Computed values

Experimentally, MgTe (phase not stated) has a band gap of 3.6 eV. With an optimally tuned hybrid with spin-orbit coupling, we obtain for magnesium telluride (MgTe) in P42/mnm a calculated energy band gap of 4.03 eV.

With r²SCAN, we obtain for Lu2Zr2O7 (010) in Amm2 a surface formation energy of 1.12 J/m².

With r²SCAN+rVV10, we obtain for Ag2SnTe3 in P-3m1 a formation energy from the elements of -0.05 eV/atom.

With r²SCAN+U, we obtain for CuMoO3 in C2/c a crystallographic density Dx of 6.40 g/cm^3, a formation energy ΔEcp relative to the most competing phases of 94 meV atom⁻¹ and a density of states at the Fermi level of 0.14 per eV per atom.

With r²SCAN+rVV10, we obtain for WTe2 in Pmn21 a mean atomic volume of 26.3 A^3/atom.

Calculations on Ti3Sn (111) in Pm-3n with r²SCAN yield a work function φ of 3.78 eV.

As measured, FeInO3 (P63/mmc) has a volume of 11.67 Å³/atom (296 K, diffraction). Calculations on FeInO3 in R3m with r²SCAN yield a mean atomic volume of 11.8 A^3/atom.

Calculations on Li2CdGe in F-43m with r²SCAN+D4 yield a formation energy from the elements of -0.32 eV/atom.